Simulation summary

At the SevenNet-0 (machine-learned potential) level, VCo2Ge (space group I4/mmm) (remark: doubtful: it relaxed to a cell whose proportions differ from the given one's by over 8%) shows a volume per atom of 12.0 Å³/atom.

At the r2SCAN level, PdTl2Br4Cl2 (space group I4/mmm) shows a volume per atom of 29.0 Å³/atom.

According to N12, Ta2RuNi5 (space group Cmmm) has a volume per atom of 12.4 Å³/atom.

According to r2SCAN, Cu3AgCd2Si2Te8 (space group C2) has a volume per atom of 28.8 Å³/atom.

At the EAM (force field) level, CoAg (space group P-3m1) shows a volume per atom of 14.3 Å³/atom.

At the SevenNet-0 (machine-learned potential) level, Pb2SeTe (space group I41/amd) shows a volume per atom of 32.9 Å³/atom.

According to HSE06, Li2TlAsSe4 (space group I-42m) has a volume per atom of 25.9 Å³/atom.

At the PBEsol level, LaCoNiGa5 (space group Imm2) shows a volume per atom of 16.5 Å³/atom.

At the MACE-MPA-0 (machine-learned potential) level, Th2NBiO (space group I-4m2) shows a volume per atom of 21.5 Å³/atom.

At the MACE-MPA-0 (machine-learned potential) level, SrMg2AsP (space group Cmmm) shows a volume per atom of 24.0 Å³/atom.

According to r2SCAN+rVV10, Ge4SeS3 (space group Cm) has a volume per atom of 24.3 Å³/atom.

At the PET-OMat-S (machine-learned potential) level, Zr2VMnGe2 (space group P-4m2) shows a volume per atom of 16.6 Å³/atom.

At the HSE06+D3 level, CaS2C2O6F6 (space group R-3) shows a volume per atom of 15.7 Å³/atom.

At the r2SCAN level, Sc2IrNi3 (space group R-3m) shows a volume per atom of 14.2 Å³/atom.

According to PET-OMat-S (machine-learned potential), CdHgSSe (space group P3m1) has a volume per atom of 28.4 Å³/atom.

At the PET-OMat-S (machine-learned potential) level, ScMnCo2C (space group P4/mmm) shows a volume per atom of 11.3 Å³/atom.

According to r2SCAN, L10 FePt (space group P4/mmm) has a volume per atom of 14.0 Å³/atom. Experimentally, it has a volume of 13.80 Å³/atom (diffraction).

At the r2SCAN+D3(BJ) level, Hf2TiPtS8 (space group P2/m) shows a volume per atom of 20.7 Å³/atom.

At the N12 level, Ca2AsH (space group P4/nmm) shows a volume per atom of 19.2 Å³/atom.

According to PBEsol+D3, Zn2SnGeAs4 (space group I-4) has a volume per atom of 23.1 Å³/atom.

According to MACE-MPA-0 (machine-learned potential), CsGaH2 (space group P21/m) has a volume per atom of 23.4 Å³/atom.

According to r2SCAN, Sn5CGe4 (space group I-4) has a volume per atom of 25.7 Å³/atom.

At the PBEsol level, Li4Mg2Sn2SeS7 (space group P1) shows a volume per atom of 22.6 Å³/atom.

At the PBEsol level, Sc4Rh2CoPd (space group R-3m) shows a volume per atom of 16.1 Å³/atom.